Simulation summary

Task: estimate the HSE06 result for RbAu (P-6m2).
Answer: atomic volume 45.0 A^3/atom
When RbAu (Pm-3m) is measured, the volume is 34.41 Å³/atom (293 K, diffraction).

Q: What does r2SCAN give for ordered Ga₀.₄Al₀.₆P₀.₆As₀.₄ (Imm2) (pressurized to 1 GPa)?
A: The atomic volume is 21.1 A^3/atom.

Task: estimate the LDA result for ZnK₂SiTe₄ (I4̄2m).
Answer: atomic volume 29.3 A^3/atom

Q: What does PBEsol give for V2Ir3Al (P4/mmm)?
A: The atomic volume is 13.5 A^3/atom.

Q: What does SevenNet-0 (machine-learned potential) give for ordered In₀.₅Al₁.₅O₃ (Cm)?
A: The atomic volume is 10.9 A^3/atom.

Task: estimate the MACE-MPA-0 (machine-learned potential) result for Ta₂O₅ (C2/m) (remark: doubtful: it relaxed to a cell whose proportions differ from the given one's by over 8%).
Answer: atomic volume 18.8 A^3/atom
In the lab, Ta2O5 (Pmmm) shows a volume of 12.73 Å³/atom (diffraction).

Q: What does LDA give for AlCuAu₂ (P4/mmm)?
A: The atomic volume is 14.7 A^3/atom.

Q: What does PET-OMat-S (machine-learned potential) give for Zn₂Cd₄SSe₅ (P3m1)?
A: The atomic volume is 27.1 A^3/atom.

Q: What does HSE06 give for Fe₄MnSc (F4̄3m)?
A: The atomic volume is 15.2 A^3/atom.

Task: estimate the PBEsol result for beta-WO₃ (Pbcn).
Answer: atomic volume 13.7 A^3/atom
Measurements on WO3 (P21/c) find a volume of 13.22 Å³/atom (diffraction).

Q: What does r2SCAN-L give for Ca2RuN2 (I4/mmm)?
A: The atomic volume is 15.9 A^3/atom.

Task: estimate the SevenNet-l3i5 (machine-learned potential) result for Ag₃Pt (Pm3̄m).
Answer: atomic volume 17.3 A^3/atom

Task: estimate the r2SCAN+SOC result for Ag₂Cu₃Ni (P3̄m1) (+1% [0001] uniaxial strain).
Answer: atomic volume 13.4 A^3/atom

Q: What does GAM give for V₂Mg₃O₈ (Cmce) (ε_biax = -1% in the (001) plane)?
A: The atomic volume is 11.3 A^3/atom.

Task: estimate the LDA+U result for ilmenite-type ZnTiO3 (R-3).
Answer: atomic volume 10.1 A^3/atom

Q: What does TM give for LaSrPS (R3m)?
A: The atomic volume is 27.5 A^3/atom.

Task: estimate the CHGNet 0.3.0 (machine-learned potential) result for Ca5B3O9F (Cm) (at 4 GPa).
Answer: atomic volume 12.4 A^3/atom
In experiments on Ca5B3O9F (Cm) at ambient pressure, the volume is 12.59 Å³/atom (diffraction).

Task: estimate the HSE06 result for Ti₂SO₂ (C2).
Answer: atomic volume 13.0 A^3/atom

Task: estimate the r2SCAN result for Al₄Ga₂Sr (Cmmm).
Answer: atomic volume 19.7 A^3/atom

Q: What does PBEsol give for Al₅N₂PSbAs (Cm)?
A: The atomic volume is 16.4 A^3/atom.

Q: What does PBEsol give for Cs2SrFeO6 (Fm-3m) (remark: not the ground state; doubtful)?
A: The atomic volume is 16.4 A^3/atom.

Task: estimate the HSE06 result for ordered MgS₀.₂₅Te₀.₇₅ (Amm2).
Answer: atomic volume 30.6 A^3/atom

Task: estimate the revPBE0 result for ZrNiCu₂O₄ (P2/m).
Answer: atomic volume 12.7 A^3/atom

Task: estimate the r2SCAN result for CuLa₂Ge (Fm3̄m).
Answer: atomic volume 25.5 A^3/atom

Task: estimate the TPSS result for SnMnF₆ (Fm3̄m) (remark: not the ground state).
Answer: atomic volume 17.2 A^3/atom
In experiments on SnMnF6 (R-3), the volume is 14.93 Å³/atom (diffraction).

Task: estimate the PET-OMat-S (machine-learned potential) result for BaNaP (P4/nmm).
Answer: atomic volume 28.9 A^3/atom
Experiment gives BaNaP (P-62m) a volume of 28.37 Å³/atom (diffraction).

Q: What does HSEsol give for Ga₂BNAs₂ (Cm)?
A: The atomic volume is 15.3 A^3/atom.

Task: estimate the r2SCAN result for η-Ti₃N₂ (R3̄m).
Answer: atomic volume 11.1 A^3/atom

Q: What does rVV10 give for HfZrSnTe6 (P3m1)?
A: The atomic volume is 32.3 A^3/atom.

Task: estimate the PBEsol result for HfGe (P6₃/mmc) (starting prototype: wurtzite).
Answer: atomic volume 23.9 A^3/atom

Task: estimate the AM05 result for AlRuTa (Cmcm).
Answer: atomic volume 15.5 A^3/atom

Q: What does SevenNet-l3i5 (machine-learned potential) give for AgY₂NaSe₄ (P2/m)?
A: The atomic volume is 25.3 A^3/atom.